monoclinic C5Cl3MnO5Sn (P2_1/c), -1% (001) biaxial strain by r2SCAN+rVV10 => length of lattice vector a 13.66 Å, lattice parameter b 12.80 Å, cell length c 12.86 Å, density 2.505 g cm⁻³, average nearest-neighbour interatomic distance 1.506 Å, minimum first-shell coordination distance d_min of Mn 1.818 Å [measured: C5Cl3MnO5Sn (P21/c): a = 14.1, b = 13.38, c = 13.27 Å (crystal structure determination, on the paper's own axes)]